DFT results

monoclinic Li2ZrO3 (C2/c) / optB86b-vdW / calculated band-gap energy: 3.91 eV; vs experiment: smallest direct gap 5.5 eV (powder, UV-vis diffuse reflectance)